Computed values

crystal & space group & case & functional & result & experimental value \\
\hline
Mo & Im-3m & +1.5% uniaxial strain along [001] & PBEsol & phonon contribution to the basal-plane electrical resistivity at room temperature 5.470 uOhm cm; c-axis resistivity due to electron-phonon scattering at room temperature 5.526 uOhm cm; electron-phonon coupling parameter 0.435; electron mean free path (EMFP) at room temperature 12.40 nm & unstrained Mo (Im-3m): resistivity 5.6 μΩ cm, electron–phonon coupling constant 0.41 (by McMillan's formula, inverted McMillan formula from Tc and the Debye temperature); unstrained Mo (bcc, Im-3m): resistivity 5 μΩ cm (298 K) \\
Zr5Ta & P-62m & on the lattice of Ti5Ta & PBEsol & mean NN distance 2.840 Å; average nearest-neighbor distance at the 12-coordinate Zr site 2.886 Å & - \\
AcInSe2 & #11 & - & PBEsol & formation energy -1.38 eV atom⁻¹ & - \\
c-BAs & - & +0.8% axial strain in the [110] direction & r²SCAN & calculated band gap Eg 1.29 eV & unstrained BAs (cubic (zinc blende), F-43m): band gap 1.82 eV (single crystal, 300 K, UV-visible absorption) \\